Simulation summary

According to r2SCAN, TaInS₂ (space group P6̄m2) (remark: doubtful: it includes the strain energy of another functional's geometry) has a formation energy of -1.03 eV atom⁻¹.

Experimentally, unstrained SrMn2As2 (P-3m1) has a = 4.306, c = 7.315 Å (X-ray diffraction). According to PBE, SrMn₂As₂ (space group P3̄m1) (-1.6% isotropic strain within the (0001) plane) has a length of lattice vector a of 4.154 angstrom, a lattice constant c of 7.347 angstrom, a theoretical density of 5.255 g/cm3, an average distance from each atom to its closest neighbor of 2.575 angstrom, a minimum first-shell distance around Sr of 3.143 angstrom and a longest Sr–neighbour distance in the first coordination sphere of 3.143 angstrom.

At the GFN1-xTB (tight binding) level, CoNi₃Si₄ (space group Pm) (P = 12 GPa) shows a V/N of 12.1 Å^3/atom.

According to MACE-MPA-0 (machine-learned potential), Co₅Ag₂Cu (space group P3m1) has a V/N of 13.0 Å^3/atom.

According to PW91, In4PAs3 (space group Cm) has a V/N of 29.0 Å^3/atom.

According to PBE+SOC, AlB2-type HfB2 (space group P6/mmm) has a density of states N(E) averaged over approximately EF ± 0.2 eV of 0.094 states/eV per atom.

In the lab, SnO2 (P42/mnm) shows a volume of 11.91 Å³/atom (diffraction). According to MACE-MPA-0 (machine-learned potential), SnO2 (space group P6222) has a V/N of 23.0 Å^3/atom.

Measurements on RuAl (Pm-3m) find a volume of 13.39 Å³/atom (diffraction). According to r2SCAN, B2 ruthenium aluminide has a V/N of 13.3 Å^3/atom.

According to LDA, Ga₃N₂As (space group P3m1) ((0001) plane strained biaxially by +1%, remaining dimensions unchanged) has a density of states N(E) averaged over approximately EF ± 0.2 eV of 0.106 states/eV per atom.

According to rigid-ion Morse (force field), BaSrO₂ (space group R3̄m) ((0001) plane strained biaxially by -4.5%, remaining dimensions unchanged) has a strain-induced change in total energy of 38.64 meV/atom and a mean in-plane stress (negative in compression) of -8.108 GPa.

At the HSE06 level, Sc₂InGaO₆ (space group Cm) (29% unlike-species pairs, Cm ordering) (remark: doubtful: the cell's symmetry or starting geometry may have kept it from a lower structure) shows a calculated electronic band gap of 4.64 eV.

At the PET-OMAD-S (machine-learned potential) level, GaB₂N₃ (space group Imm2) (+1.6% isotropic strain within the (001) plane) shows a V/N of 7.6 Å^3/atom.

At the r2SCAN level, TaVMoO₈ (space group P1) shows a length of lattice vector a of 3.735 angstrom, a unit-cell edge length b of 3.957 angstrom, a lattice constant c of 10.11 angstrom, a theoretical density of 5.157 g/cm3 and an average distance from each atom to its closest neighbor of 1.779 angstrom.

At the LDA level, NaH (space group Fm-3m) (+2% biaxial strain in the (001) plane) shows a strain-induced change in total energy of 1.789 meV/atom and a mean in-plane stress (negative in compression) of 1.116 GPa.

At the LDA level, Ni₈SiGe₃ (space group P6̄m2) (P = 12 GPa) shows a density of states N(E) averaged over approximately EF ± 0.4 eV of 0.521 states/eV per atom.

Measurements on unstrained MgO (Fm-3m) find a band gap of 7.7 eV (direct, optical). At the PBE+D3(BJ)-ATM level, wurtzite magnesia (applied [11̄00]–[0001] shear of +5.4%) shows a calculated electronic band gap of 3.37 eV.